Simulation summary

DFT (PBEsol) run on Sc2ZnVO6 (P1), neutral scandium-site vacancy (v_Sc) (site 1 of 2), 30 atoms per supercell, pure elements as reference finished: defect formation energy = 6.13 eV
r2SCAN meta-GGA run on Hf4MoC5 (R-3m), Ti substituting for Hf (site 1 of 2), 1 in 16 (remark: doubtful: the cells may differ in a second way, such as a distortion that only some of them made, so their differences needn't come from the stated change) finished: D(E) averaged from about 0.4 eV below to about 0.4 eV above EF = 0.202 states/eV per atom
EV93 run on Mg2VI6 (C2/m), 2D sheet, 1-layer finished: electron affinity = 2.91 eV
r2SCAN meta-GGA run on CoNi2Cu5 (Pm), neutral nickel-on-cobalt antisite defect (Ni_Co), supercell of 32 atoms finished: D(E) averaged from about 0.4 eV below to about 0.4 eV above EF = 0.661 states/eV per atom, electron spin polarization in an energy window around EF = -49.21 %, net spin magnetic moment per cell = 10.01 Bohr magnetons, highest spin moment of any atom = 2.050 Bohr magnetons
HSE06 hybrid DFT run on Na4MgGe2Se6 (C2) finished: theoretical maximum bandgap in the neighbourhood of the Fermi energy = 2.865 eV, theoretical energy of the lowest unoccupied state relative to the highest occupied state = 2.865 eV [experimental value: band gap = 2.53 eV (UV-vis-NIR diffuse reflectance)]
DFT-LDA run on Zn3Al2Te6 (R3), neutral zinc interstitial (Zn_i), supercell of 33 atoms finished: theoretical maximum bandgap in the neighbourhood of the Fermi energy = 0.742 eV, theoretical energy of the lowest unoccupied state relative to the highest occupied state = 0.742 eV
PET-OMat-S (machine-learned potential) run on YNbN2 (P63/mmc) finished: Hill-averaged shear modulus GH = 152.4 GPa, E_VRH = 369.9 GPa, single-crystal elastic constant C11 = 408.0 GPa, single-crystal elastic constant C12 = 112.9 GPa, single-crystal elastic constant C13 = 117.4 GPa, single-crystal elastic constant C33 = 426.8 GPa
DFT-LDA run on MnS2, 2D sheet (remark: doubtful: the moment doesn't fit the electron count, so bands are partly filled on this k-mesh) finished: highest spin moment of any atom = 2.916 Bohr magnetons
HSEsol run on TaPd2 (I4/mmm), (001) surface, 8.4 Å film finished: E_vac − EF = 5.38 eV
DFT (PBEsol) run on Sr6Pt2Pd(11-20) surface (P-31m), slab thickness = 11.0 Å finished: theoretical electronic band gap = 0.00 eV
PET-OMat-S (machine-learned potential) run on Fe3Al2Si (P63/mmc), neutral Al vacancy, 36-atom cell, from the pure elements finished: defect formation energy = 2.49 eV
HSE12s run on SrMgGaGe2(100) surface (I-4m2), slab thickness = 4.3 Å finished: E_vac − EF = 3.47 eV
DFT (PBEsol) run on L21 TiCo2Al, titanium-site chromium (Cr_Ti), substituted fraction x = 1/8 finished: ΔE_sub = 1.57 eV
r2SCAN meta-GGA run on CoCu3Sn6(001) surface (P21/c), slab thickness = 18.2 Å finished: avg. NN distance rNN = 2.571 Å, height difference between the highest and lowest nuclei in the film = 17.41 Å, minimum atomic pair distance r_min = 2.411 Å
BLYP run on Ba2SnPb3Te6 (Cm) finished: direction-averaged hole mass mh (harmonic mean) = 0.287 m0
DFT (PBEsol) run on Nb2AuC (Cmcm) finished: volume per atom = 14.6 Å³ per atom